1. orthorhombic CaCl₂ [Pnnm]: PET-MAD (a learned potential that was trained on r2SCAN), at its own relaxed structure and not DFT's formation energy -2.74 eV per atom [experiment: formation enthalpy -795.8 kJ/mol]
2. WOF₄ [P1̄]: HSE06 (remark: it relaxed far from the starting structure) volume 19.4 Å³ per atom [experiment: WOF4 (C2/m): volume 14.86 Å³/atom (diffraction)]
3. Cs2AgInCl6 double perovskite [Fm-3m]: HSE06+D3 computed band gap 2.47 eV
4. PbAg₇P₃S₁₂ [P2₁/c]: PBE (remark: it relaxed far from the starting structure) computed band gap 1.64 eV [experiment: PbAg7P3S12 (monoclinic): band gap 2.09 eV]
5. fluorite CdF₂: r2SCAN highest phonon at Γ with LO-TO splitting 387 cm⁻¹, LO phonon at Γ 387 cm⁻¹ [experiment: zone-centre LO phonon 384 cm⁻¹ (fluorite, single crystal, 295 K)]
6. cubic perovskite TaKO₃: LDA electronic permittivity 5.45 [experiment: electronic permittivity 4.592]
7. MoSi2-type Al₂Os, geometry optimized with r2SCAN: RPA formation energy -0.59 eV per atom
8. GdK₃F₆ [P2₁/c]: RPBE computed least direct gap 5.15 eV
9. V₂GeC MAX phase: MS2 bulk modulus 203 GPa [experiment: bulk modulus 165 GPa (MAX phase)]
10. TiCl₄ [P2₁/c]: LDA computed band gap 3.15 eV
11. MnCu₆La₄S₁₀ [P1̄]: HSEsol volume 18.8 Å³ per atom [experiment: volume 19.36 Å³/atom (diffraction)]
12. Mo₃Ni₂O₈ [P6₃mc]: revPBE+D3 (remark: D3 may have made this false) spin moment of Ni 1.50 μB [experiment: ordered moment 1.47 μB (hexagonal, polar honeycomb M2Mo3O8 type, single crystal, for Ni, 2 K, single-crystal neutron diffraction)]
13. Cu4O3 [I41/amd]: r2SCAN+U spin moment of Cu 0.64 μB [experiment: ordered moment 0.46 μB (single crystal, for Cu, single-crystal neutron diffraction)]
14. Co₂B [I4/mcm]: B3LYP volume 8.9 Å³ per atom [experiment: volume 8.85 Å³/atom (diffraction)]
15. matlockite-type BaClF [P4/nmm]: revPBE elastic constant C33 48.0 GPa, elastic constant C44 15.7 GPa, elastic constant C66 16.7 GPa [experiment: C33 65.6 GPa (sound velocities), C44 20.4 GPa (sound velocities), C66 23.8 GPa (sound velocities)]
16. KFeO2 [Pbca]: r2SCAN+D4 (remark: in its own antiferromagnetic order) net magnetic moment 0.00 μB per atom
17. InPd [Pm3̄m]: LDA formation energy -0.54 eV per atom [experiment: formation enthalpy -122.8 kJ/mol (powder, 320 K, liquid-tin solution calorimetry)]
18. Be [P6₃/mmc]: r2SCAN lattice constant a 2.261 Å, lattice constant c 3.571 Å [experiment: a = 2.286, c = 3.584 Å (293 K)]
19. zinc blende HgSe [F4̄3m]: MS2 longitudinal speed of sound 2.92 km/s, transverse speed of sound 1.29 km/s, Debye temperature 139 K [experiment: Debye temperature 151 K]
20. RhSb3 [Im-3]: PBE+D3 lattice constant a 9.266 Å [experiment: a = 9.232 Å (skutterudite, 298 K)]
21. W₂BiErO₉ [Pnma]: HSE06+D3 (remark: 4f levels left out) computed least direct gap 4.30 eV
22. YbFe2O4 [R-3m]: r2SCAN volume 12.2 Å³ per atom [experiment: volume 12.33 Å³/atom (diffraction)]
23. brucite (MgO₂H₂): vdW-DF3-opt2 formation energy -1.85 eV per atom [experiment: formation enthalpy -217.8 kcal/mol]
24. Zn₂CaP₂ [P3̄m1]: PBE formation energy -0.72 eV per atom
25. orthorhombic perovskite ZrBaS₃: r2SCAN formation energy -2.14 eV per atom
26. Ga₃CuK₂Se₆ [C2/c], based on the r²SCAN-rVV10 crystal structure: an optimally tuned hybrid with spin-orbit coupling computed least direct gap 3.08 eV
27. VYbO₄ [I4₁/amd]: B3LYP computed band gap 4.01 eV [experiment: optical gap 3.79 eV (at an unstated temperature, by optical absorption, on a single crystal)]
28. A15 SnV₃: OFR2 spin moment of V 0.00 μB
29. AlCaLiF₆ (LiCAF): optB86b-vdW formation energy -3.73 eV per atom
30. hexagonal HfB₂: RPBE formation energy -0.98 eV per atom [experiment: formation enthalpy -80 kcal/mol (298 K)]
31. half-Heusler BiPdGd: PBE+D3 spin moment of Gd 6.96 μB
32. LaB₄ [P4/mbm]: PBE+D3 formation energy -0.60 eV per atom